Simulation summary

Compound & Space group & System & experiment & Theory & Remark & Result \\
\hline
sphalerite-type Al0.83Sc0.17N with La occupying 2.08% of the cation sublattice & - & fully relaxed Al39Sc8LaN48 supercell, one special quasi-random structure & - & r²SCAN & not checked against measurements & cell parameter a 4.478 Å \\
skutterudite LaOs4As12 & - & - & a = 8.544 Å & r²SCAN & - & unit-cell edge length a 8.577 Å \\
layered hexagonal GaN alloyed with Gd (16.7% of the cation sublattice), flat layers imposed & - & pinned to the wurtzite polymorph's (0001) surface mesh, biaxial in-plane strain of -3%, cation disorder from a single Ga40Gd8N48 SQS & - & r2SCAN+rVV10 & not checked against measurements & cell parameter a 3.191 Å; unit-cell edge c 5.972 Å \\
layered hexagonal AlN alloyed with Cr (4.17% of the cation sublattice), flat layers imposed & - & fully relaxed Al46Cr2N48 supercell, one special quasi-random structure & - & GGA-PBEsol & not checked against measurements & cell parameter a 3.309 Å; unit-cell edge c 4.135 Å \\
layered hexagonal (held flat) GaN with Lu on 33.3% of the cation sites & - & stress-free, one quasi-random Ga32Lu16N48 cell & - & r²SCAN & not checked against measurements & cell parameter a 3.510 Å; unit-cell edge c 4.714 Å \\
wurtzite-structure AlN with 8.33% of its cation sites occupied by Y & - & film orientation (0001), -3% biaxial strain, Al44Y4N48 simulation cell, one quasi-random structure & - & LDA & not checked against measurements & cell parameter a 3.055 Å; unit-cell edge c 5.095 Å \\
polar orthorhombic (Pca21) HfO2 with Al on 12.5% of the cation sites and compensating vacancies on 3.12% of the O sites, with the dopants filling adjacent cation planes in turn, normal to the polar phase's b axis & - & stress-free, Hf28Al4O62 cell & - & LDA & not checked against measurements & cell parameter a 5.162 Å; cell length b 4.921 Å; unit-cell edge c 4.989 Å \\
Mo2Ni6P3 & Pmmn & axes a < c < b & - & r²SCAN & - & unit-cell edge length a 3.490 Å; unit cell dimension b 12.839 Å; unit-cell edge length c 5.648 Å \\